DFT (r2SCAN) run on K3LiFeH6 (space group R-3m) finished: formation energy from the elements = -0.21 eV per atom
hybrid DFT (HSE06) run on CsNa2Sb (space group Fm-3m) finished: computed bandgap = 1.27 eV
an optimally tuned hybrid (PBE-based) run on Ra2LuSbO6 (space group Fm-3m) finished: tuned fraction of short-range exact exchange = 24.8 %, second central moment of the Wannier function used in the tuning procedure = 1.46 Å²
r2SCAN+rVV10 run on CaIn5N2 (space group P-3m1) finished: V/N = 19.9 Å3/atom
DFT (r2SCAN) run on NaGe2N3 (space group Cmc21) finished: formation energy from the elements = -0.34 eV per atom
r2SCAN+rVV10 run on antifluorite rubidium oxide finished: V/N = 25.1 Å3/atom; vs measured: volume 25.52 Å³/atom (diffraction)
r2SCAN+D4 run on AgHCO3 (space group P-1) finished: electron band mass = 1.21 m₀
r2SCAN, of the electrons alone, at long wavelengths run on LaSCl (lanthanum sulfide chloride) (space group P4/nmm) finished: double refraction = 0.164, refractive index = 2.177
vdW-DF-cx run on SiSe (silicon monoselenide) (space group Pnma) finished: total magnetic moment per atom = 0.00 μB/atom
r2SCAN+rVV10 run on SnRuSe (space group Pmn21) finished: computed bandgap = 0.13 eV
DFT (r2SCAN) run on MgAg2 (space group I4/mmm) finished: total magnetic moment per atom = 0.00 μB/atom
r2SCAN with independent particles and HSE06's gap, at long wavelengths run on BaSn2Te2S (space group Imm2), gap: HSE06, wavelength: 589, thickness: 500 finished: independent-particle refractive index in the long-wavelength limit = 4.09, long-wavelength birefringence in the independent-particle approximation = 0.823
r2SCAN+rVV10 run on Tl3Ag2SbTe4 (space group C2/m) finished: calculated density = 7.94 g/cm3, energy relative to competing phases = 21 meV atom⁻¹, cohesive energy per atom = 2.84 eV per atom
r2SCAN, of the electrons alone, at long wavelengths run on ThSe2 (thorium diselenide) (space group Pnma) finished: refractive index = 3.129, double refraction = 0.021
DFT (r2SCAN) run on Cs2CaSnF6 (space group Fm-3m) finished: formation energy from the elements = -3.15 eV per atom
DFT (r2SCAN) run on SrPb2Sn (space group P3m1) finished: calculated density = 8.26 g/cm3, cohesive energy per atom = 3.10 eV per atom, DOS at the Fermi level = 0.169 per eV per atom
DFT-PBEsol run on Li3Tl7 (space group P63mc) finished: mean linear thermal expansion coefficient at 300 K (full QHA, PBEsol) = 44.0 ppm/°C, PBEsol percentage of the other modes' thermal expansion cancelled at 300 K by phonons that stiffen on expansion = 0.0 %, adiabatic compression heating coefficient at 300 K calculated with PBEsol = 17.8 K/GPa
time-dependent LDA run on CrOs2Be (space group Fm-3m) finished: energy of the dominant peak in the electron energy-loss spectrum from time-dependent DFT = 28.9 eV
DFT (r2SCAN) run on SrAu2Al2 (space group I4/mmm) finished: total magnetic moment per atom = 0.00 μB/atom
DFT (r2SCAN) run on In2Ge3O2 (space group P-421m) finished: formation energy from the elements = -0.86 eV per atom
r2SCAN+rVV10 run on cubic sodium tetraselenophosphate (space group I-43m) finished: highest piezoelectric coupling k² for thickness-longitudinal vibration = 23.6 %, largest e33 over all crystal orientations = 0.96 C m⁻², maximum effective transverse piezoelectric coefficient e31,f = 1.43 C m⁻², largest ratio of the squared effective piezoelectric coefficient e31,f to the absolute permittivity = 14.8 GPa, hydrostatic piezoelectric coefficient dh = 0.0 pC/N, largest squared coupling factor of the thickness-shear mode = 61.1 %
DFT (r2SCAN) run on PbAs (space group Fm-3m) finished: V/N = 26.3 Å3/atom
DFT (r2SCAN) run on Zn(HCO2)2 (space group P21/c) finished: calculated density = 2.86 g/cm3, cohesive energy per atom = 4.70 eV per atom
a switching path run on BiClF2 (space group Cm) finished: ideal switching field = 21.4 MV/cm